DFT results

With r²SCAN+rVV10, we obtain for Sr2HfSe4 [Pbam, no. 55] a formation energy of -1.99 eV/atom. With r²SCAN, we obtain for MgGa2N2 [P3m1, no. 156] a shear modulus of 60 GPa and a Young's modulus of 156 GPa. Calculations on Rb2TiF6 [P-3m1] with r²SCAN+U+rVV10 yield a volume of 15.5 Å³/atom. With r²SCAN, we obtain for GaAlSb2 [I-42d, no. 122] a density of 4.85 g/cm³, an energy above competing phases of 3 meV/atom and a cohesive energy of 3.12 eV/atom. With r²SCAN, we obtain for the (100) surface of BaLaCuS3 [Pnma] a surface energy of 0.57 J/m2. Calculations on AgB3O5 [Pna2_1, no. 33] with GLLB-SC yield a calculated excess of the least direct gap over the band gap in GLLB-SC of 0.00 eV. With r²SCAN, we obtain for the (110) surface of NaBiCd4O4(BO3)2 [Pnma] an ionization potential of 5.71 eV. Calculations on CuTcO4 [P3121] with r²SCAN+U+rVV10 yield a magnetic moment of 0.00 μB/atom. Calculations on Fe3Al13 [R3c, no. 161] with r²SCAN yield a formation energy of -0.16 eV/atom. With HSE06, we obtain for Rb3(SH)2(SeH) [P2_1/c, no. 14] a calculated band gap of 4.07 eV. Calculations on IrSnSb [F-43m] with r²SCAN yield a shear modulus of 17 GPa and a Young's modulus of 49 GPa. With LDA, we obtain for Ga2Zr7N7 [P4/nmm] a volume of 12.6 Å³/atom. With HSE06+D3, we obtain for LiCuMgSnS4 [I-4, no. 82] a magnetic moment of 0.00 μB/atom. With r²SCAN, we obtain for Pt27Cu5 [I4/mmm, no. 139] a density of 19.63 g/cm³, an energy above competing phases of -1 meV/atom, a cohesive energy of 5.50 eV/atom and a states at Fermi level of 1.06 per eV per atom. Calculations on Y2IrO6 [P2_1/c, no. 14] with r²SCAN yield a largest atomic moment of 1.13 μB, a magnetisation of 0.00 T and a lead of parallel spins over the best other order of -30 meV per magnetic atom. With r²SCAN, we obtain for Zr3Ta8C7 [P-3m1, no. 164] a shear modulus of 163 GPa and a Young's modulus of 404 GPa. Calculations on Li3GaAl2As2Te2Br2 [P-4m2, no. 115] with r²SCAN+rVV10 yield a calculated least direct gap of 1.90 eV. With HSE06, we obtain for Zn4Ti3O10 [C2/c] a calculated band gap of 3.97 eV. Calculations on Zr6ON6 [R3m] with r²SCAN yield a formation energy of -2.04 eV/atom. With r²SCAN, we obtain for the (211) surface of In2O3 [Pbcn] a surface energy of 1.41 J/m2. With HSE06 with spin-orbit coupling, we obtain for BP [P63mc] a calculated band gap of 2.04 eV. Measurements on BP (F-43m) find a band gap of 2.0 eV (300 K). With GGA-PBEsol, we obtain for emplectite BiCuS2 a formation energy of -0.32 eV/atom. As measured, it has a formation enthalpy of -138.2 kJ/mol (298 K, EMF). Calculations on As2S3 (diarsenic trisulfide) [P6_3cm, no. 185] with r²SCAN+rVV10, without spin-orbit coupling, averaged at 300 K, over all directions yield a mean hole mass of 1.54 mₑ. With r²SCAN, we obtain for Fe3NiAl4(110) [P4/mmm, no. 123] a work function of 4.54 eV.